Task: estimate the DFT (r2SCAN) result for ordered Ba0.5Ca0.5CO3 [P-6c2].
Answer: atomic volume 14.4 Å³/atom
As measured, Ba0.5Ca0.5CO3 (P21) has a volume of 13.45 Å³/atom (diffraction).

Q: What does r2SCAN+D4 give for Hg2AuS2F [C2]?
A: The atomic volume is 22.1 Å³/atom.

Task: estimate the r2SCAN+U+rVV10 result for Rb3Fe2Br2Cl7 [C2/m].
Answer: atomic volume 26.8 Å³/atom

Q: What does DFT (r2SCAN) give for the Gd-Ni-Rh compound Gd2NiRh [Fm-3m]?
A: The atomic volume is 20.1 Å³/atom.

Q: What does r2SCAN+rVV10 give for trirutile Cr2TeO6?
A: The atomic volume is 10.3 Å³/atom.
As measured, Cr2TeO6 (P42/mnm) has a volume of 10.35 Å³/atom (diffraction).

Q: What does rev-vdW-DF2 give for tin selenide (SnSe) [P63mc]?
A: The atomic volume is 29.2 Å³/atom.
In experiments on SnSe (Fm-3m), the volume is 27.27 Å³/atom (diffraction).

Q: What does DFT (r2SCAN) give for Rh3Pd3SbAs2 [P-62m]?
A: The atomic volume is 15.8 Å³/atom.

Q: What does r2SCAN+U+rVV10 give for VReBr6 [P31m]?
A: The atomic volume is 28.2 Å³/atom.

Task: estimate the DFT (r2SCAN) result for holmium nickel silicide (HoNi2Si2) [I4/mmm].
Answer: atomic volume 14.6 Å³/atom
Experiment gives it a volume of 14.77 Å³/atom (diffraction).

Task: estimate the r2SCAN+D4 result for C3S2Cl4 [P-1].
Answer: atomic volume 21.9 Å³/atom

Task: estimate the DFT (PBE) result for the Pt-Mn-Ga compound Pt2MnGa [I4/mmm].
Answer: atomic volume 14.9 Å³/atom

Task: estimate the DFT (r2SCAN) result for K2PdAs2 [Cmcm].
Answer: atomic volume 28.2 Å³/atom

Task: estimate the r2SCAN+U result for sodium lithium manganese oxide (Na2Li3Mn3O8) [P-4].
Answer: atomic volume 10.6 Å³/atom

Task: estimate the DFT (r2SCAN) result for ZrPdP [P-62m].
Answer: atomic volume 16.0 Å³/atom

Q: What does r2SCAN+rVV10 give for CsKSn2I6 [R3]?
A: The atomic volume is 45.4 Å³/atom.

Task: estimate the HSE06+D3 result for ThCCl [C2/m].
Answer: atomic volume 20.8 Å³/atom